Computed values

aluminium selenide (No. 164), +2.4% uniaxial strain along [1-100]; HSE06@PBE; calculated E<sub>gap</sub>: 0.8 eV; vs experiment: unstrained Al2Se3 (wurtzite, P63mc): band gap 3.1 eV (298 K)
Ta2O5 (Cmmm), -0.5% biaxial strain in the (001) plane; GGA-PBEsol (remark: without LO-TO splitting); top zone-centre optical mode: 878 1/cm
CaMgFeH<sub>6</sub> (No. 216); GGA-PBEsol; bulk elastic modulus: 72 GPa
B<sub>4</sub>N<sub>3</sub>P (No. 187); DFT-LDA; hole effective mass m<sub>h</sub>* harmonically averaged over directions: 0.071 m₀
KNi<sub>2</sub>Se<sub>2</sub> (No. 139), -1% biaxial strain in the (001) plane; PET-MAD-S 1.6 (machine-learned potential); energy relative to the unstrained structure: 0.430 meV atom⁻¹; average in-plane stress (σ<sub>xx</sub> + σ<sub>yy</sub>)/2 (tensile > 0): -0.343 GPa
CdZnO<sub>2</sub> (No. 26); HSEsol; calculated lowest direct bandgap: 1.461 eV
SnMoSe<sub>4</sub> (No. 156), on the lattice of SnMoS4; r2SCAN meta-GGA; calculated E<sub>gap</sub>: 0.0 eV
GeZrO<sub>3</sub> (No. 38); CHGNet 0.3.0 (machine-learned potential) (remark: without LO-TO splitting); top zone-centre optical mode: 601 1/cm
VTaMoC<sub>3</sub> (No. 156); LDA (VWN); Fermi-level density of states: 0.519 states/eV per atom
Tl2CsScF6 (I4/m, no. 87); r2SCAN meta-GGA; volume: 20 Å^3/atom
hafnium nitride iodide, two-dimensional (2D) nanosheet; GGA-PBE; mean in-plane stiffness (2D Young's modulus): 145.4 N/m
MgSnSi2O7 (C2); GGA-PBE; calculated E<sub>gap</sub>: 3.3 eV
PbGe2SiO8 (C2), +1% uniaxial strain along [100]; HSEsol; calculated E<sub>gap</sub>: 3.2 eV
BaSrTi2O6 (P4/mmm); GGA-PBEsol (remark: doubtful: the cells may differ in a second way, such as a distortion that only some of them made, so their differences needn't come from the stated change); volume: 12 Å^3/atom
InB7N6P2 (Cm), at 1.5 GPa; PBE+D3(BJ); volume: 10 Å^3/atom
Fe5Co6Pt2Ni (P4mm), -1.5% uniaxial strain along [110]; PET-OMat-S (machine-learned potential); energy relative to the unstrained structure: 1.293 meV atom⁻¹; tension-positive uniaxial stress: -2.274 GPa
Cu3Au-type Pt<sub>3</sub>In, +1.6% biaxial strain in the (111) plane, other dimensions held; r2SCAN meta-GGA; Fermi-level density of states: 0.779 states/eV per atom; Fermi-surface average of v<sub>F</sub>: 4.001 10⁵ m/s
bismuth telluride iodide, two-dimensional (2D) nanosheet, +0.75% biaxial strain in its plane; PET-OMAD-S (machine-learned potential); lowest optical-branch frequency at the BZ center (negative for an imaginary mode): 61.95 1/cm
cubic perovskite lead metastannate, started as Pmmm; HSE06 hybrid DFT; calculated E<sub>gap</sub>: 2.7 eV; vs experiment: PbSnO3 (Fd-3m): band gap 2.8 eV (powder, UV-vis diffuse reflectance)
VCo2NiSi2 (Pmc21), +2.4% biaxial strain in the (001) plane; r2SCAN meta-GGA; D(E) averaged from about 0.4 eV below to about 0.4 eV above E<sub>F</sub>: 0.674 states/eV per atom; spin polarization near E<sub>F</sub>: 11.01 %; largest single-site spin moment (m<sub>max</sub>): 1.315 μ_B
SnHfSiO6 (P2221), P2221 order with 100% unlike pairs; HSE06@PBE; calculated E<sub>gap</sub>: 5.1 eV
In4GaPAs4 (I4mm), -3% uniaxial strain along [100]; GGA-PBE; volume: 22 Å^3/atom
AlB<sub>4</sub>N<sub>3</sub>Sb<sub>2</sub> (No. 8); r2SCAN+D3(BJ) (remark: doubtful: the gap is so narrow that the bands may be crossed or inverted); calculated lowest direct bandgap: 0.818 eV
TaNbP<sub>2</sub> (No. 8); r2SCAN+rVV10 (remark: doubtful: it includes the strain energy of another functional's geometry); heat of formation: -1.1 eV/atom